Computed values

MgSrCaFeO6 [F-43m, cubic] / SCAN (remark: doubtful: it includes the strain energy of another functional's geometry) / formation energy -2.04 eV per atom
Ag2CdSnSe2Te2 [Ama2, orthorhombic] / r²SCAN / density 5.712 g/cm³ / mean distance to the nearest neighbour 2.678 Å / lattice constant a 8.860 Å / lattice constant b 8.891 Å / lattice constant c 12.69 Å
Mg3BN3 [P4/mmm, tetragonal], +1.5% biaxial strain in the (100) plane / WC / volume 11.2 Å³ per atom [expt.: unstrained Mg3BN3 (P63/mmc): volume 12.46 Å³/atom (diffraction)]
Mg2CuGaSe4 [I-4, tetragonal] / r2SCAN+D3(BJ) / volume 23.7 Å³ per atom
RuO2 [C2/m, monoclinic] / r²SCAN / bulk modulus 192 GPa [expt.: RuO2 (rutile, P42/mnm): bulk modulus 270 GPa (K' assumed 4)]
VIr4Pd3 [I4/mmm, tetragonal] / PET-OMat-S (machine-learned potential) / volume 14.5 Å³ per atom
Tl3ErV2O8 [P-3m1, trigonal] / mBEEF / largest spin moment on one atom 2.797 μB
WMo2Co [R-3m, rhombohedral] / EAM (force field) (remark: doubtful: it relaxed to a cell whose proportions differ from the given one's by over 8%) / bulk modulus 133 GPa
MnIr3Al2 [P-3m1], spins 90° spiral / PBEsol (remark: doubtful) / energy relative to the parallel start 51.18 meV per Mn atom
Pd6CoAl2 [Fmmm, orthorhombic] / r2SCAN+rVV10 (remark: not the ground state) / net magnetic moment 0.25 μB per atom
Ga5N3PAs [R3m] / r²SCAN / formation energy -0.29 eV per atom
Zr4AuCu [I422, tetragonal] / EAM (force field) / lowest optical phonon at the zone centre (negative if imaginary) 59.75 cm⁻¹
Ta2W3Ni [C2], at 8 GPa / PBEsol / volume 15.3 Å³ per atom
ordered Zn2PdGa0.5Al0.5 [P-6m2, hexagonal] / r²SCAN / volume 15.4 Å³ per atom
CsLaOTe [R3m, rhombohedral] / HSEsol / theoretical band gap 1.38 eV
Fe3Ir4Si [I4/mmm] / PBEsol (remark: not the ground state; without LO-TO splitting) / highest zone-center phonon frequency 333 cm⁻¹
Lu2ZnSi [P4/mmm, tetragonal] / HSE06 / theoretical band gap 0.00 eV
C14H22CuN4 [P-1, triclinic] / r2SCAN+D3(BJ) / largest spin moment on one atom 0.614 μB
CuVF6 [R-3, rhombohedral] / r²SCAN / density 4.011 g/cm³ / mean distance to the nearest neighbour 1.849 Å / lattice constant a 4.922 Å / lattice constant c 13.53 Å / mean distance from the Cu site to its 6 nearest neighbours 2.053 Å
VWO4 [Pmn2_1, orthorhombic] / HISS (remark: doubtful: it relaxed to a cell whose proportions differ from the given one's by over 8%) / largest spin moment on one atom 1.628 μB
UNi2Ge2 [I4/mmm] / rVV10 / net magnetic moment 0.00 μB per atom
Ti3Si5C8 [P3m1, trigonal] / PET-OMAD-S (machine-learned potential) / bulk modulus 187 GPa
Sc4Pt2AuNi [R-3m], at 8 GPa / PBEsol / density of states within about 0.2 eV of the Fermi level 0.648 states/eV per atom
Ag3PO4 [Pnma, orthorhombic] / HSE06+D3(BJ) / theoretical band gap 1.79 eV